Calculated properties

According to DFT-r2SCAN, Co2PtTe4 (space group Fd-3m, #227) has a density of electronic states g(E) within roughly 0.4 eV on either side of the Fermi level of 0.409 states/eV per atom. According to PBEsol+DMFT, Ti6Al3C2N (space group P6_322, #182) has a largest long-lived d-shell local moment in the paramagnetic state of 0.057 Bohr magnetons, a maximum equal-time d-shell moment of 1.556 Bohr magnetons and a m*/m_band of 1.141. At the DFT-PBEsol level, a neutral silicon-on-titanium antisite defect in ordered Hf0.5Ti0.5Si2 (space group Pmma, #51) (48-atom simulation cell) shows a density of electronic states g(E) within roughly 0.4 eV on either side of the Fermi level of 0.271 states/eV per atom. According to DFT-HSE06, LaYNi2O5 (space group Pm, #6) has a polycrystalline shear modulus in the Voigt-Reuss-Hill approximation of 60.23 GPa, a VRH Young's modulus of 159.4 GPa, a ΔE_mix vs. P42/m La2Ni2O5 and P42/m Y2Ni2O5 of 12.50 meV atom⁻¹, a Poisson's ratio ν_H in the Hill approximation of 0.324, a longitudinal sound velocity v_l (polycrystalline) of 6.005 km s⁻¹ and a S-wave velocity of the polycrystalline material of 3.066 km s⁻¹. At the DFT-r2SCAN level, Ga4N2PAs (space group Pm, #6) shows a cell length a of 5.917 angstrom, a unit cell dimension b of 3.546 angstrom and a c of 6.152 angstrom. At the MACE-MPA-0 (machine-learned potential) level, a neutral nickel monovacancy (next to 5 Fe, 4 Ni and 3 Rh) in Fe4Rh4Ni5 (space group P-1, #2) (26-atom supercell, elemental reference states) shows a formation energy E_f of 1.64 eV. At the DFT-PBEsol level, a (010)-oriented Rh2CoCu2Al5 surface (space group Amm2, #38) (4.2 Å slab) shows a surface energy σ of 1.74 J/m^2. At the DFT-PBEsol level, Rh2ZnPdBi8 (space group I4/mmm) shows a polycrystalline shear modulus in the Voigt-Reuss-Hill approximation of 25.33 GPa, a VRH Young's modulus of 68.92 GPa, a maximum zone-centre phonon frequency ω_max of the modelled cell of 131.7 cm^-1, a Poisson's ratio ν_H in the Hill approximation of 0.360, a longitudinal sound velocity v_l (polycrystalline) of 3.225 km s⁻¹ and a S-wave velocity of the polycrystalline material of 1.507 km s⁻¹. At the DFT-HSE06 level, CsKRb2Ca4As4 (space group I4mm, #107) shows a formation energy from the elements of -0.95 eV per atom. According to DFT-HSE06, BaScCuSe3 (space group P2_1/m, #11) has a cell length a of 8.492 angstrom, a unit cell dimension b of 4.056 angstrom, a c of 9.151 angstrom, a crystallographic density D_x of 5.324 g/cc, a mean distance to the closest neighbouring atom of 2.685 angstrom and a cell angle beta (conventional cell) of 107.2 degrees. In experiments on PdSi (Pnma), the volume is 14.65 Å³/atom (diffraction). At the MACE-MPA-0 (machine-learned potential) level, orthorhombic PdSi shows an average volume per atom of 14.7 Å3/atom. According to PET-MAD-S 1.6 (machine-learned potential), a substitutional sulfur impurity at the selenium site (6-fold site) in ScAgSe2 (space group R3m, #160) (1 of 14 replaced) has an energy of substitution of -0.30 eV. According to r2SCAN+rVV10, PdNi7Ge2Si6 (space group Pm, #6) has a density of electronic states g(E) within roughly 0.4 eV on either side of the Fermi level of 0.281 states/eV per atom. At the DFT-HSE06 level, a (010)-oriented Fe2Co2Al7 surface (space group C2/m, #12) (7.4 Å slab) (remark: doubtful: it includes the strain energy of another functional's geometry) shows a surface energy σ of 1.90 J/m^2. According to DFT-PBEsol, Co2NiPt7Pd2 (space group I4mm) has an average volume per atom of 13.9 Å3/atom. At the DFT (LDA) level, a (110)-oriented LiMgPdSn surface (space group F-43m, #216) (6.8 Å slab) shows a WF of 4.07 eV. According to DFT (LDA), a (11-20)-oriented 4H-Ag surface (5.7 Å slab) (remark: doubtful) has a density of electronic states g(E) within roughly 0.2 eV on either side of the Fermi level of 0.445 states/eV per atom. According to TM, ZrPd5As (space group P4/mmm, #123) has a density of electronic states g(E) within roughly 0.4 eV on either side of the Fermi level of 0.374 states/eV per atom. According to DFT-HSE06, a (001)-oriented SrRhAs surface (space group P2_13, #198) (9.7 Å slab) (remark: doubtful: it includes the strain energy of another functional's geometry) has a surface energy σ of 1.03 J/m^2. According to DFT-PBEsol, Sr3Ga2Sn3 (space group P2_1/m, #11) has a calculated energy of the lowest unoccupied state relative to the highest occupied state of 0.000 eV. According to DFT (LDA), TiTaPtAl3 (space group Amm2, #38) has a density of electronic states g(E) within roughly 0.4 eV on either side of the Fermi level of 0.495 states/eV per atom. At the SevenNet-l3i5 (machine-learned potential) level, MgNi6Ga8 (space group R-3, #148) (remark: without LO-TO splitting) shows a highest phonon wavenumber at q = 0 (without LO–TO splitting) of 324 cm^-1. According to DFT-PBEsol, a (010)-oriented ordered Sr0.2Ca0.8O surface (space group C2/m, #12) (6.8 Å slab) has a surface energy σ of 1.41 J/m^2. At the BEEF-vdW level, the (10-10) surface of SrSiV2O8 (space group P-3) (13.8 Å film) shows an EA of 5.78 eV. According to DFT-PBEsol, a neutral Sr vacancy (14-fold site) in Sr3Ga8 (space group P-1) (44-atom cell, Ga-rich) has a formation energy E_f of 1.33 eV. At the DFT-HSE06 level, Y6In2NO (space group Fm-3m, #225) shows a formation energy from the elements of -1.34 eV per atom. At the SevenNet-l3i5 (machine-learned potential) level, a neutral rubidium monovacancy in RbZn4As3 (space group P4/mmm, #123) (32-atom supercell, elemental reference states) shows a formation energy E_f of 1.66 eV. According to DFT-HSE06, Sr2TaNb4O9 (space group P4/mmm, #123) has a density of electronic states g(E) within roughly 0.4 eV on either side of the Fermi level of 0.121 states/eV per atom. At the DFT-HSE06 level, a (100)-oriented SrIr2Ge2 surface (space group I4/mmm, #139) (4.2 Å slab) shows a calculated VBM–CBM gap of 0.00 eV. At the DFT-PBEsol level, TbB6 (space group Pm-3m, #221) (remark: doubtful) shows a density of electronic states g(E) within roughly 0.4 eV on either side of the Fermi level of 0.943 states/eV per atom. According to DFT-HSE06, Sc substituting for Nb in NbRh (space group P4/mmm) (1 in 16) has a density of electronic states g(E) within roughly 0.4 eV on either side of the Fermi level of 0.712 states/eV per atom. According to DFT-PBEsol, a (110) thin film of CaLaZnIn (roughly 8 Å in thickness, outermost Ca sites occupied by Ba) has a calculated VBM–CBM gap of 0.00 eV.